Crystal	Symmetry	measured	Functional	Remark	Volume [Å³/atom]
ScHf4Zn5	P4/mmm	-	PET-OMat-S (machine-learned potential)	-	18.1
Ba2SO	No. 58	-	DFT-PBEsol	-	26.3
NiAs-type zirconium monotelluride	No. 194	volume 22.75 Å³/atom (diffraction)	HISS+SOC	-	23.5
Y2Se3S	No. 1	-	DFT (r2SCAN)	-	25.7
CoPt6Ni5	No. 65	-	DFT (r2SCAN)	-	13.2
GdMnO3	Pnma	volume 11.59 Å³/atom (diffraction)	DFT-PBEsol	not the ground state	11.1
Nb2O5 (niobium pentoxide)	No. 55	Nb2O5 (C2/c): volume 11.91 Å³/atom (diffraction)	MACE-MPA-0 (machine-learned potential)	-	17.7
Sc5Pd4Au	P4/mmm	-	PET-OMat-S (machine-learned potential)	-	18.6
Ti2RuNiBi2	No. 122	-	DFT-PBEsol	-	19.0
Pb3SSeTe	C2/m	-	DFT (r2SCAN)	-	30.2
Ti6Ga2As	No. 189	-	PET-OMAD-S (machine-learned potential)	-	16.0
SrNi3	R-3m	-	SevenNet-l3i5 (machine-learned potential)	-	15.6